crystal, symmetry, system, theory, remark, result, experiment
ordered Mg0.5Cd0.5GaAlO4, "Imm2, orthorhombic", -1% uniaxial strain parallel to [100], DFT (PBEsol), -, conduction-band effective mass 0.29 mₑ, -
Pb3SnTi2O9, P4mm, -0.5% biaxial strain in the (001) plane, HSE03, -, computed band-gap energy 2.7 eV, -
ZrTaAlC, "P-3m1, trigonal", at the lattice parameters of TiTaAlC, DFT (PBE), -, density of states within about 0.2 eV of the Fermi energy 0.344 states/eV per atom, -
MgSn5O6, "P3m1, trigonal", -, HSE06@PBE, -, computed lowest direct bandgap 2.207 eV, -
Mg2Nb, "Fddd, orthorhombic", -, PET-OMat-S (machine-learned potential), -, average volume per atom 22 A^3/atom, -
ordered Mo0.5W0.5Te2, "P-6m2, hexagonal", -, rVV10, doubtful, formation energy -0.1 eV/atom, -
Ga5AlN5P, P3m1, -, PET-OMAD-S (machine-learned potential), -, average volume per atom 12 A^3/atom, -
Sr2NbTiO6, "P4/mmm, tetragonal", -, LAK, -, density of states within about 0.2 eV of the Fermi energy 0.226 states/eV per atom, -
Pb2CaMoO6, "Fm-3m, cubic", -, DFT (PBEsol), -, formation energy -1.9 eV/atom, -
Ti2Sn, "P63/mmc, hexagonal", +0.5% (0001) biaxial strain, DFT (PBEsol), doubtful, density of states within about 0.2 eV of the Fermi energy 0.625 states/eV per atom, -
ordered Ge0.5Si0.5O2, "P-421m, tetragonal", +1% (001) biaxial strain, DFT (PBEsol), -, conduction-band effective mass 0.34 mₑ, -
Janus SnSSe, P3m1, -, GW (G₀W₀@PBE), -, computed lowest direct bandgap 1.850 eV, -
rock-salt LiBr, -, -, DFT (r2SCAN), -, average volume per atom 20 A^3/atom, volume = 20.81 Å³/atom (diffraction)
TaNb2C3, C2/m, C2/m order with 44% unlike pairs, SevenNet-0 (machine-learned potential), -, average volume per atom 11 A^3/atom, -
PtCu2, "C2/m, monoclinic", +2% (001) biaxial strain, DFT (PBE), -, density of states within about 0.2 eV of the Fermi energy 0.441 states/eV per atom; elastic strain energy 7.533 meV atom⁻¹; direction-averaged in-plane stress σip (positive for tension) 4.690 GPa, -
CsTlIF2, Imm2, -, PET-MAD-S 1.6 (machine-learned potential), without LO-TO splitting, highest phonon wavenumber at q = 0 (without LO–TO splitting) 361 cm-1, -
ordered Sc0.75Al0.25N, "P4/mmm, tetragonal", -, PBE+D3(BJ)-ATM, -, c44 179.4 GPa; Poisson's ratio (Voigt–Reuss–Hill average) 0.190; longitudinal wave velocity of the polycrystalline aggregate 10.10 km/s; polycrystalline shear wave velocity 6.249 km/s; Debye temperature from elastic constants 933.5 K, -
NbSe2, -, isolated sheet, DFT (PBEsol), without LO-TO splitting, highest phonon wavenumber at q = 0 (without LO–TO splitting) 295 cm-1, -
ordered Sc0.25Ga0.25Al0.5N, "P-42m, tetragonal", -, DFT (PBEsol), -, conduction-band effective mass 0.31 mₑ, -
NaAgCl2, "P4/mmm, tetragonal", +0.8% (110) biaxial strain, PBE0@PBE, -, computed band-gap energy 3.6 eV, -
ordered PbSn4Se2.5Te2.5, "Cm, monoclinic", -, PET-MAD-S 1.6 (machine-learned potential), -, shear modulus (VRH average) 18.52 GPa; aggregate Young's modulus Y (VRH) 46.53 GPa; Poisson's ratio (Voigt–Reuss–Hill average) 0.256; longitudinal wave velocity of the polycrystalline aggregate 2.958 km/s; polycrystalline shear wave velocity 1.694 km/s; Debye temperature from elastic constants 178.7 K, -
Fe2TiO5, Cmc21, +3% uniaxial strain along [100], rigid-ion Morse (force field), -, elastic strain energy 6.887 meV atom⁻¹; uniaxial stress (tension positive) 6.552 GPa, -
Pb2FeNbO6, "P4/mmm, tetragonal", -, DFT (r2SCAN), not the ground state, net magnetization 0.5 μ_B/atom, -
2H-Si, -, +2.4% (0001) biaxial strain, SCC-DFTB (tight binding), -, computed lowest direct bandgap 0.923 eV, unstrained Si (phase not stated): smallest direct gap = 3.4 eV (4 K)
ordered Cd0.8Hg0.2Se, "P3m1, trigonal", "P3m1 site ordering, fraction of unlike pairs = 20%", DFT (PBEsol), -, formation energy -0.5 eV/atom, -
LiMo3O4, "Cmmm, orthorhombic", at a pressure of 20 GPa, revTPSS, -, average volume per atom 9 A^3/atom, -
Sn3SiSe8, P-3m1, -, HSE06@PBE, -, computed lowest direct bandgap 1.328 eV, -
Zn3S2Se, "Cc, monoclinic", -0.8% uniaxial strain parallel to [100], HSE06@PBE, -, computed lowest direct bandgap 3.212 eV, -
GeBi2Te4, "R-3m, rhombohedral", -1% (0001) biaxial strain, rVV10, -, computed band-gap energy 0.6 eV, unstrained GeBi2Te4 (R-3m): band gap = 0.18 eV
In3GaAl3P7, "R3m, rhombohedral", -, DFT (PBEsol), -, theoretical density 3.761 g cm⁻³; average nearest-neighbor distance ⟨dNN⟩ 2.414 Å; lattice parameter a 3.986 Å; lattice parameter c 68.53 Å; average nearest-neighbor distance at the 4-coordinate P site 2.445 Å, -
Ti4CoGe7, I-4m2, -, DFT (PBE), -, net magnetization 0.0 μ_B/atom, -
Ge4WSiO8, "P2/m, monoclinic", -, DFT (PBEsol), -, average nearest-neighbor distance at the 6-coordinate Si site 1.814 Å, -